GGA-PBEsol gives Cu1 Hf1 Li1 Sn4 Zr1 in Pmm2 a DOS near EF (about ±0.2 eV) of 0.479 states/eV per atom.
r²SCAN gives As4 B1 In3 in Imm2 a DOS near EF (about ±0.2 eV) of 0.089 states/eV per atom.
MGGAC predicts that cobalt in Fm-3m (-2% axial strain in the [001] direction) has a DOS near EF (about ±0.2 eV) of 0.592 states/eV per atom, a Fermi velocity averaged over the Fermi surface of 5.448 10⁵ m/s, a DOS spin polarization near EF of -58.03 % and a maximum atom-resolved spin moment of 1.881 Bohr magnetons. In experiments on Co (cubic close-packed (fcc), nanocrystalline, Fm-3m), the ordered moment is 1.8 μB (film, 21.6 nm, for Co, 300 K, SQUID magnetometry).
v2-sregTM gives K3 Mo1 Se4 in I-43m a DOS near EF (about ±0.2 eV) of 0.453 states/eV per atom, a DOS spin polarization near EF of 98.45 % and a maximum atom-resolved spin moment of 0.792 Bohr magnetons.
TASK predicts that S4 V5 in I4/m (+2.4% isotropic strain within the (100) plane) has a DOS near EF (about ±0.2 eV) of 0.605 states/eV per atom.
HSE06 predicts that Ga4 N1 P2 Sb1 in P3m1 has a DOS near EF (about ±0.2 eV) of 0.077 states/eV per atom.
MS2 predicts that Sb2 Ta1 Ti5 in P-4m2 (remark: doubtful: the average over energy may be far from the value at the Fermi level itself, and can even change the other way) has a DOS near EF (about ±0.2 eV) of 1.522 states/eV per atom.
AM05 predicts that Co3 Fe1 in P6_3/mmc has a DOS near EF (about ±0.2 eV) of 1.198 states/eV per atom, a DOS spin polarization near EF of -71.69 % and a maximum atom-resolved spin moment of 2.538 Bohr magnetons.
revTPSS gives ScPt5Sb in P4/mmm a DOS near EF (about ±0.2 eV) of 0.165 states/eV per atom.
GAM gives Co3 Mo1 Si4 in R3 (+3% biaxial (10-10) strain at constant perpendicular cell length) a DOS near EF (about ±0.2 eV) of 0.838 states/eV per atom.
GGA-PBEsol gives Hf3 O1 Pb1 in Cmcm (-2% isotropic strain within the (010) plane) a DOS near EF (about ±0.2 eV) of 0.515 states/eV per atom and a mean biaxial stress (tension positive) of -2.067 GPa.
AM05 gives Cu2 Mg1 Pd3 in P-3m1 (+1.5% isotropic strain within the (10-10) plane) a DOS near EF (about ±0.2 eV) of 0.224 states/eV per atom.
HSE06 predicts that A15 Nb3Ge in Pm-3n (-0.5% biaxial strain in the (111) plane) (remark: doubtful: the cells may differ in a second way, such as a distortion that only some of them made, so their differences needn't come from the stated change) has a DOS near EF (about ±0.2 eV) of 0.965 states/eV per atom.
r²SCAN gives Nb2 Ni1 Ta3 in Cmmm a DOS near EF (about ±0.2 eV) of 0.895 states/eV per atom.
LDA predicts that MgRuCo2C in P4/mmm has a DOS near EF (about ±0.2 eV) of 1.004 states/eV per atom, a maximum atom-resolved spin moment of 0.000 Bohr magnetons and a DOS spin polarization near EF of -16.65 %.
r2SCAN-L predicts that Ga3Al2PSb4 in R3m has a DOS near EF (about ±0.2 eV) of 0.037 states/eV per atom.
r2SCAN+D3(BJ) predicts that Mo1 S4 V1 in R3m has a DOS near EF (about ±0.2 eV) of 0.170 states/eV per atom, a DOS spin polarization near EF of -68.60 % and a maximum atom-resolved spin moment of 0.986 Bohr magnetons.
LDA predicts that Cu3 Ni1 Pt2 in C2/m has a DOS near EF (about ±0.2 eV) of 0.604 states/eV per atom.
r2SCAN+D3(BJ)-ATM gives PtCu3Al in Imm2 a DOS near EF (about ±0.2 eV) of 0.296 states/eV per atom.
LDA gives Nb1 Se2 Te2 Ti1 in P3m1 (keeping the HfNbSe2Te2 lattice) a DOS near EF (about ±0.2 eV) of 0.659 states/eV per atom.
GGA-PBEsol gives Ba2 F2 Fe2 O1 Se2 in I4/mmm a DOS near EF (about ±0.2 eV) of 0.397 states/eV per atom, a DOS spin polarization near EF of -55.32 %, an arithmetic mean of the Voigt and Reuss shear moduli of 34.56 GPa, a Hill Young's modulus EH of 88.74 GPa, a second-order elastic constant C11 of 124.1 GPa and a second-order elastic constant C12 of 67.55 GPa.
r2SCAN+SOC predicts that TaCu in Pm-3m has a DOS near EF (about ±0.2 eV) of 0.349 states/eV per atom.
HSE06 predicts that C1 In1 S1 Sc1 in P2/m (+0.5% axial strain in the [001] direction) has a DOS near EF (about ±0.2 eV) of 0.073 states/eV per atom.
AM05 predicts that Ca1 Co1 Ga4 Ni2 in R-3m (+0.75% isotropic strain within the (10-10) plane) has a DOS near EF (about ±0.2 eV) of 0.535 states/eV per atom.
GGA-PBEsol predicts that Co2 K1 S2 in I4/mmm (remark: doubtful: it relaxed to a cell whose proportions differ from the given one's by over 8%) has a DOS near EF (about ±0.2 eV) of 0.762 states/eV per atom, a DOS spin polarization near EF of 39.31 % and a maximum atom-resolved spin moment of 0.717 Bohr magnetons.
GGA-PBEsol predicts that C49 zirconium disilicide has a DOS near EF (about ±0.2 eV) of 0.230 states/eV per atom, an arithmetic mean of the Voigt and Reuss shear moduli of 103.2 GPa, a Hill Young's modulus EH of 247.1 GPa, a polycrystalline Poisson's ratio ν (Hill average) of 0.196, a speed of sound (longitudinal, polycrystalline) of 7.391 km/s and a S-wave velocity of the polycrystalline material of 4.543 km/s. Experimentally, it has a Young's modulus of 234.8 GPa (orthorhombic) and a Poisson's ratio of 0.22.
vdW-DF-C09 predicts that Ba1 Pb3 Pd1 in I4mm (remark: doubtful) has a DOS near EF (about ±0.2 eV) of 0.368 states/eV per atom.
LDA predicts that Fe1 Ni5 in Cmmm has a DOS near EF (about ±0.2 eV) of 1.000 states/eV per atom, a DOS spin polarization near EF of -66.41 % and a maximum atom-resolved spin moment of 2.659 Bohr magnetons.
GGA-PBEsol gives Al1 Nb2 in I4/mmm a DOS near EF (about ±0.2 eV) of 1.046 states/eV per atom, a Fermi velocity averaged over the Fermi surface of 2.879 10⁵ m/s, an arithmetic mean of the Voigt and Reuss shear moduli of 55.81 GPa, a Hill Young's modulus EH of 149.9 GPa, a second-order elastic constant C11 of 225.8 GPa and a second-order elastic constant C12 of 146.4 GPa.
GGA-PBEsol predicts that Sc6RuTe2 in P-62m (remark: doubtful: the cells may differ in a second way, such as a distortion that only some of them made, so their differences needn't come from the stated change) has a DOS near EF (about ±0.2 eV) of 1.031 states/eV per atom.
vdW-DF-cx gives WTi2Mo2C5 in R3m a DOS near EF (about ±0.2 eV) of 0.483 states/eV per atom.
optB88-vdW predicts that Ag1 Cu4 Ga1 in Cmmm has a DOS near EF (about ±0.2 eV) of 0.293 states/eV per atom.